Computed values

Within PBEsol, Ca2AuP (space group Fm-3m) is found to have a lowest ω_opt(Γ) (< 0 if imaginary) of 80.84 cm^-1, an average κL at room temperature of 1.643 W/(m K) and an average κL at room temperature (isotopically pure) of 1.651 W/(m K). Y4Ir2AgAuC2 (space group I4/mmm) was studied in r2SCAN, where its cell volume per atom equals 19.3 Å³/atom. ordered Sc0.25Ga0.25Al0.5N (space group Pmm2) was studied in HSE06, where its calculated lowest direct bandgap equals 3.813 eV. AlN (space group Fm-3m) was studied in r2SCAN (remark: without LO-TO splitting), where its highest phonon wavenumber at q = 0 (without LO–TO splitting) equals 467 cm^-1. In experiments on AlN (F-43m), the highest zone-centre phonon is 646 cm⁻¹ (film, infrared spectroscopic ellipsometry). BaPH (space group R3m) was studied in LDA, where its E_form equals -0.81 eV atom⁻¹. ordered BeCdSe0.5Te1.5 (space group Amm2) was studied in PBEsol (remark: doubtful), where its one-third of the trace of the high-frequency dielectric tensor equals 8.111, its average κL at room temperature equals 6.811 W/(m K), its average κL at room temperature (isotopically pure) equals 7.045 W/(m K) and its directionally averaged long-wavelength refractive index equals 2.848. Within MACE-MPA-0 (machine-learned potential), PdSn4 (space group Ccce) (on the lattice of AuSn4) is found to have a lowest ω_opt(Γ) (< 0 if imaginary) of 35.00 cm^-1. ThOHF (space group R-3m) was studied in r2SCAN+D3(BJ), where its ρ_calc equals 8.672 g/cm^3, its mean distance to the closest neighbouring atom equals 2.295 angstrom, its lattice constant a equals 3.839 angstrom, its unit-cell edge length c equals 24.12 angstrom and its ⟨d⟩ from the F site to its 7 NNs equals 2.571 angstrom.